Calculated properties

With DFT-PBEsol, we obtain for CrTi₂ZrN₄ (space group P2/m, no. 10) a magnetic moment of 0.17 μB/atom.
Calculations on 8H-zinc sulfide with DFT-PBEsol yield a lattice constant a of 3.786 angstrom, a length of lattice vector c of 24.76 angstrom, a density of 4.211 g cm⁻³ and an average distance from each atom to its closest neighbor of 2.319 angstrom. Experiment gives ZnS (P63mc) a = 3.82, c = 24.96 Å (8H). Experiment gives ZnS (wurtzite, P63mc) a density of 4 g/cm³ (specific gravity).
With HSE06@PBE, we obtain for Mg2LaTaO6 (space group R-3) (+2% biaxial strain in the (0001) plane, other dimensions held) a calculated band gap of 5.89 eV.
With MACE-MPA-0 (machine-learned potential), we obtain for HfTa (space group Pm-3m) a volume of 20.3 A^3/atom.
Calculations on NiAs-type chromium monotelluride (+2% [11-20] uniaxial strain) with DFT (r2SCAN) yield a density of states within about 0.2 eV of the Fermi energy of 0.356 states/eV per atom, a mean Fermi speed of 4.160 10⁵ m/s, a spin polarisation near the Fermi level of 99.88 %, a maximum atom-resolved spin moment of 3.848 Bohr magnetons, an elastic strain energy of 1.241 meV/atom and an axial stress under uniaxial loading (tensile positive) of 0.910 GPa. In the lab, unstrained CrTe (NiAs type, P63/mmc) shows an ordered moment of 2.45 μB (for Cr).
Calculations on ScGe2SbTe5 (space group P3m1) with rev-vdW-DF2 yield a lattice constant a of 4.218 angstrom, a length of lattice vector c of 17.10 angstrom, a density of 5.988 g cm⁻³ and an average distance from each atom to its closest neighbor of 2.929 angstrom.
With rSCAN, we obtain for D022 niobium trialuminide a volume of 15.7 A^3/atom.
Calculations on WTi2VSi4 (space group Pmm2) (-1.5% biaxial strain in the (001) plane) with DFT-PBE yield a calculated band gap of 0.00 eV.
With DFT-PBE, we obtain for CdZnS₂ (space group P3m1, no. 156) (ordered P3m1 structure with 12% unlike-atom pairs) a heat of formation of -0.71 eV per atom.
Calculations on Eu₂NdPt₉ (space group R-3m, no. 166) with PBE+U yield a lattice constant a of 5.464 angstrom and a length of lattice vector c of 26.96 angstrom.
Calculations on PbBi2RuO6 (space group R32) (at 6 GPa) with mBJ (remark: doubtful) yield an electron band mass of 4.34 m₀.
Calculations on lanthanum scandate (space group R-3c, no. 167) with revTPSS yield a volume of 13.4 A^3/atom. Experiment gives LaScO3 (Pnma) a volume of 13.31 Å³/atom (diffraction).
Calculations on argutite (germanium dioxide) with DFT (LDA) (remark: doubtful: it includes the strain energy of another functional's geometry) yield a heat of formation of -2.07 eV per atom. Experiment gives GeO2 (P42/mnm) a formation enthalpy of -580.1 kJ/mol (298.15 K).
Calculations on Ti2SiGeO8 (space group Imm2) (on the lattice of Sn2SiGeO8) with HSE03 yield a calculated minimum direct energy gap of 2.668 eV.
Calculations on FeAl2O4 (space group Fd-3m) with DFT-PBE yield a calculated band gap of 0.00 eV.
With DFT-PBE, we obtain for YScGa4N6 (space group Cm) (+2.4% biaxial strain in the (001) plane, other dimensions held) a calculated minimum direct energy gap of 2.256 eV.